DFT results

According to GGA-PBEsol, MoCo4Pt [F-43m, No. 216] has an elastic constant C44 of 130.5 GPa, a largest spin moment on one atom of 0.808 μB, a Poisson's ratio (Hill average) of 0.286, a longitudinal speed of sound in a polycrystal of 5.835 km/s, a transverse speed of sound in a polycrystal of 3.196 km/s and an elastic Debye temperature of 468.5 K. At the EAM (force field) level, Cu3CoPtNi [P4mm, No. 99] (remark: doubtful: it relaxed to a cell whose proportions differ from the given one's by over 8%) shows an elastic constant C44 of 86.50 GPa, a Poisson's ratio (Hill average) of 0.335, a longitudinal speed of sound in a polycrystal of 4.440 km/s, a transverse speed of sound in a polycrystal of 2.210 km/s and an elastic Debye temperature of 324.2 K. At the MACE-MPA-0+D3(BJ) (machine-learned potential) level, Ga2O3 (gallium(III) oxide) [P63/mmc, No. 194] shows an elastic constant C44 of 100.3 GPa, a Poisson's ratio (Hill average) of 0.323, a longitudinal speed of sound in a polycrystal of 6.998 km/s, a transverse speed of sound in a polycrystal of 3.582 km/s and an elastic Debye temperature of 547.2 K. Measurements on Ga2O3 (C2/m) find a Debye temperature of 562 K (single crystal, from elastic constants measured by resonant ultrasound spectroscopy). Measurements on Ga2O3 (β, C2/m) find a Poisson's ratio of 0.295 (single crystal). At the PET-OMat-S (machine-learned potential) level, Ir7RhNi2 [P3m1] shows an elastic constant C44 of 70.60 GPa, a Poisson's ratio (Hill average) of 0.334, a longitudinal speed of sound in a polycrystal of 4.851 km/s, a transverse speed of sound in a polycrystal of 2.423 km/s and an elastic Debye temperature of 336.7 K. At the PET-OMat-S (machine-learned potential) level, Ti2Fe2Rh2ZnAl [P-4m2, No. 115] shows an elastic constant C44 of 92.87 GPa, a Poisson's ratio (Hill average) of 0.289, a longitudinal speed of sound in a polycrystal of 6.120 km/s, a transverse speed of sound in a polycrystal of 3.332 km/s and an elastic Debye temperature of 466.8 K. At the GFN1-xTB (tight binding) level, SnSi5 [R32, No. 155] (at the lattice parameters of GeSi5) shows an elastic constant C44 of 29.69 GPa, a Poisson's ratio (Hill average) of 0.322, a longitudinal speed of sound in a polycrystal of 6.785 km/s, a transverse speed of sound in a polycrystal of 3.480 km/s and an elastic Debye temperature of 411.8 K. At the PET-MAD-S 1.6 (machine-learned potential) level, InB2NSb2 [P3m1, No. 156] shows an elastic constant C44 of 32.98 GPa, a Poisson's ratio (Hill average) of 0.262, a longitudinal speed of sound in a polycrystal of 5.165 km/s, a transverse speed of sound in a polycrystal of 2.932 km/s and an elastic Debye temperature of 373.3 K. At the MACE-MPA-0 (machine-learned potential) level, ordered Cs1.5Na1.5Sb [P3m1, No. 156] shows an elastic constant C44 of 5.03 GPa, a Poisson's ratio (Hill average) of 0.235, a longitudinal speed of sound in a polycrystal of 2.384 km/s, a transverse speed of sound in a polycrystal of 1.402 km/s and an elastic Debye temperature of 129.3 K. At the MACE-MPA-0 (machine-learned potential) level, TiNbV2Pd12 [I4/mmm] shows an elastic constant C44 of 119.2 GPa, a Poisson's ratio (Hill average) of 0.272, a longitudinal speed of sound in a polycrystal of 5.463 km/s, a transverse speed of sound in a polycrystal of 3.058 km/s and an elastic Debye temperature of 409.2 K. According to SevenNet-0 (machine-learned potential), Mo4HfSiN2 [P-6m2, No. 187] has an elastic constant C44 of 44.65 GPa, a Poisson's ratio (Hill average) of 0.371, a longitudinal speed of sound in a polycrystal of 4.624 km/s, a transverse speed of sound in a polycrystal of 2.093 km/s and an elastic Debye temperature of 293.5 K. According to MACE-MPA-0 (machine-learned potential), GaBiSe2 [R-3m, No. 166] has an elastic constant C44 of 28.57 GPa, a Poisson's ratio (Hill average) of 0.299, a longitudinal speed of sound in a polycrystal of 2.932 km/s, a transverse speed of sound in a polycrystal of 1.569 km/s and an elastic Debye temperature of 172.8 K. At the GGA-PBEsol level, ThBi [Pm-3m, No. 221] shows an elastic constant C44 of 38.45 GPa, a Poisson's ratio (Hill average) of 0.331, a longitudinal speed of sound in a polycrystal of 3.150 km/s, a transverse speed of sound in a polycrystal of 1.583 km/s and an elastic Debye temperature of 171.4 K. At the SevenNet-l3i5 (machine-learned potential) level, FeCo3Zn4 [P4/mmm, No. 123] shows an elastic constant C44 of 83.98 GPa, a Poisson's ratio (Hill average) of 0.338, a longitudinal speed of sound in a polycrystal of 5.104 km/s, a transverse speed of sound in a polycrystal of 2.528 km/s and an elastic Debye temperature of 365.3 K. At the SevenNet-l3i5 (machine-learned potential) level, Sr2Ni3 [P-3m1, No. 164] shows an elastic constant C44 of 10.17 GPa and a Poisson's ratio (Hill average) of 0.329. According to r²SCAN, LiNbRhTl [F-43m, No. 216] has an elastic constant C44 of 74.78 GPa, a Poisson's ratio (Hill average) of 0.335, a longitudinal speed of sound in a polycrystal of 4.571 km/s, a transverse speed of sound in a polycrystal of 2.279 km/s and an elastic Debye temperature of 301.3 K. According to PET-MAD-S 1.6 (machine-learned potential), Nb6CuP2 [P-62m, No. 189] has an elastic constant C44 of 97.12 GPa, a Poisson's ratio (Hill average) of 0.307, a longitudinal speed of sound in a polycrystal of 6.192 km/s, a transverse speed of sound in a polycrystal of 3.265 km/s and an elastic Debye temperature of 431.2 K. At the SevenNet-l3i5 (machine-learned potential) level, Ru4Ni5 [I4/mmm, No. 139] shows an elastic constant C44 of 109.6 GPa, a Poisson's ratio (Hill average) of 0.346, a longitudinal speed of sound in a polycrystal of 5.324 km/s, a transverse speed of sound in a polycrystal of 2.582 km/s and an elastic Debye temperature of 374.4 K. According to MACE-MPA-0 (machine-learned potential), AgSc2CSn [P4/mmm, No. 123] (at the lattice parameters of MgSc2CSn) has an elastic constant C44 of 61.50 GPa, a Poisson's ratio (Hill average) of 0.235, a longitudinal speed of sound in a polycrystal of 5.589 km/s, a transverse speed of sound in a polycrystal of 3.291 km/s and an elastic Debye temperature of 415.2 K. According to PET-OMat-S (machine-learned potential), AgAl3Bi2Se2 [P-4m2, No. 115] has an elastic constant C44 of 23.65 GPa, a Poisson's ratio (Hill average) of 0.309, a longitudinal speed of sound in a polycrystal of 3.552 km/s, a transverse speed of sound in a polycrystal of 1.866 km/s and an elastic Debye temperature of 201.4 K. According to PET-OMat-S (machine-learned potential), ScTi4Al5 [P4/mmm, No. 123] has an elastic constant C44 of 104.0 GPa, a Poisson's ratio (Hill average) of 0.261, a longitudinal speed of sound in a polycrystal of 7.004 km/s, a transverse speed of sound in a polycrystal of 3.986 km/s and an elastic Debye temperature of 515.2 K. According to MACE-MPA-0 (machine-learned potential), Sn3Bi2Se6 [P-31m, No. 162] has an elastic constant C44 of 19.47 GPa, a Poisson's ratio (Hill average) of 0.309, a longitudinal speed of sound in a polycrystal of 3.024 km/s, a transverse speed of sound in a polycrystal of 1.589 km/s and an elastic Debye temperature of 170.0 K. According to PET-MAD-S 1.6 (machine-learned potential), Zr3ZnIn2 [P4/mmm] has an elastic constant C44 of 61.62 GPa, a Poisson's ratio (Hill average) of 0.338, a longitudinal speed of sound in a polycrystal of 4.147 km/s, a transverse speed of sound in a polycrystal of 2.053 km/s and an elastic Debye temperature of 249.8 K. At the PET-OMat-S (machine-learned potential) level, HgZn6Se7 [R3m] shows an elastic constant C44 of 21.81 GPa, a Poisson's ratio (Hill average) of 0.300, a longitudinal speed of sound in a polycrystal of 3.939 km/s, a transverse speed of sound in a polycrystal of 2.104 km/s and an elastic Debye temperature of 240.7 K. According to PET-MAD-S 1.6+D3(BJ) (machine-learned potential), K2ScTlI6 [R3] has an elastic constant C44 of 7.01 GPa, a Poisson's ratio (Hill average) of 0.330, a longitudinal speed of sound in a polycrystal of 2.093 km/s, a transverse speed of sound in a polycrystal of 1.055 km/s and an elastic Debye temperature of 100.4 K. At the SevenNet-0 (machine-learned potential) level, Na3CrO4 [I-42m, No. 121] shows an elastic constant C44 of 18.88 GPa, a Poisson's ratio (Hill average) of 0.344, a longitudinal speed of sound in a polycrystal of 4.609 km/s, a transverse speed of sound in a polycrystal of 2.247 km/s and an elastic Debye temperature of 303.0 K. At the EAM (force field) level, WPd4 [I4/m, No. 87] shows an elastic constant C44 of 58.90 GPa, a Poisson's ratio (Hill average) of 0.397, a longitudinal speed of sound in a polycrystal of 3.978 km/s, a transverse speed of sound in a polycrystal of 1.647 km/s and an elastic Debye temperature of 222.2 K. According to MACE-MPA-0 (machine-learned potential), MgSc2TiO [P4/mmm, No. 123] has an elastic constant C44 of 65.95 GPa, a Poisson's ratio (Hill average) of 0.294, a longitudinal speed of sound in a polycrystal of 6.899 km/s, a transverse speed of sound in a polycrystal of 3.725 km/s and an elastic Debye temperature of 476.9 K. According to EAM (force field), PtAg5 [P-62m, No. 189] has an elastic constant C44 of 28.68 GPa, a Poisson's ratio (Hill average) of 0.356, a longitudinal speed of sound in a polycrystal of 3.726 km/s, a transverse speed of sound in a polycrystal of 1.761 km/s and an elastic Debye temperature of 232.5 K. According to PET-OMAD-S (machine-learned potential), NbV2C2 [R-3m, No. 166] has an elastic constant C44 of 85.29 GPa, a Poisson's ratio (Hill average) of 0.296, a longitudinal speed of sound in a polycrystal of 7.486 km/s, a transverse speed of sound in a polycrystal of 4.029 km/s and an elastic Debye temperature of 604.6 K. According to PET-OMat-S (machine-learned potential), Al3PAs2 [P-3m1] has an elastic constant C44 of 53.58 GPa, a Poisson's ratio (Hill average) of 0.282, a longitudinal speed of sound in a polycrystal of 6.071 km/s, a transverse speed of sound in a polycrystal of 3.347 km/s and an elastic Debye temperature of 425.1 K. At the MACE-MPA-0 (machine-learned potential) level, CsRb3Gd4Se8 [R-3m, No. 166] shows an elastic constant C44 of 19.57 GPa, a Poisson's ratio (Hill average) of 0.235, a longitudinal speed of sound in a polycrystal of 3.470 km/s, a transverse speed of sound in a polycrystal of 2.041 km/s and an elastic Debye temperature of 210.7 K. According to PET-OMat-S (machine-learned potential), Co3Ga2Al2 [R-3m, No. 166] has an elastic constant C44 of 61.74 GPa, a Poisson's ratio (Hill average) of 0.276, a longitudinal speed of sound in a polycrystal of 5.995 km/s, a transverse speed of sound in a polycrystal of 3.333 km/s and an elastic Debye temperature of 468.9 K.